Formula, Space group, Functional, Average volume per atom [Å^3/atom], measured
SrPb3S4, #65, HSE06+D3, 26, -
CrCoPt2, P4/mmm, r²SCAN, 14, volume 13.66 Å³/atom (diffraction)
V2Rh5Ge, #65, r²SCAN, 14, -
Ca2Pd2Ga, C2/c, r²SCAN+rVV10, 21, -
GeSiSe3, #12, optB86b-vdW, 25, -
Pd2Cu5, #15, r²SCAN, 13, -
La2NiCoO6, #148, HSE06, 11, -
NiCdBi, #216, r²SCAN, 21, -